Calculated properties

According to DFT (PBE), ordered In$_{0.5}$Ga$_{0.5}$Se$_{0.25}$Te$_{0.75}$ [Fmm2, no. 42] has an E$_{form}$ of -0.34 eV/atom.
According to SevenNet-0 (machine-learned potential), Ga2AlSb3 [P3m1] has a Voigt–Reuss–Hill shear modulus of 16.59 GPa, a Young's modulus (Voigt–Reuss–Hill average) of 44.21 GPa, a second-order elastic constant C$_{11}$ of 67.33 GPa, a second-order elastic constant C$_{12}$ of 33.16 GPa, a second-order elastic constant C$_{13}$ of 31.14 GPa and a second-order elastic constant C$_{33}$ of 69.34 GPa.
According to optB88-vdW, HfMoS$_3$Te [P3m1, no. 156] has a calculated band-gap energy of 0.00 eV.
At the SevenNet-0 (machine-learned potential) level, Sn$_6$O [P$\bar{3}$1m, no. 162] shows a cell volume per atom of 23.4 Å³/atom.
At the DFT (PBEsol) level, Pb$_2$SnNb$_3$O$_9$ [P$\bar{3}$m1, no. 164] shows an E$_{form}$ of -2.03 eV/atom.
At the CHGNet 0.3.0 (machine-learned potential) level, α-GaPO4 [P3121] (-2% biaxial strain in the (0001) plane) shows a cell volume per atom of 13.5 Å³/atom. Experiment gives unstrained GaPO4 (P3121) a volume of 12.74 Å³/atom (293 K, diffraction).
According to DFT (PBEsol), Cd$_3$S$_2$Se [P3m1, no. 156] (remark: without LO-TO splitting) has a highest-frequency Γ mode without LO–TO splitting of 291 cm^-1.
At the GFN1-xTB (tight binding) level, ordered Sn$_{0.5}$Ge$_{0.5}$C$_6$ [R3m, no. 160] shows a D(E) averaged from about 0.4 eV below to about 0.4 eV above E$_F$ of 0.224 states/eV per atom, a Voigt–Reuss–Hill shear modulus of 180.2 GPa, a Young's modulus (Voigt–Reuss–Hill average) of 459.0 GPa, a second-order elastic constant C$_{11}$ of 715.9 GPa, a second-order elastic constant C$_{12}$ of 182.1 GPa and a second-order elastic constant C$_{13}$ of 133.1 GPa.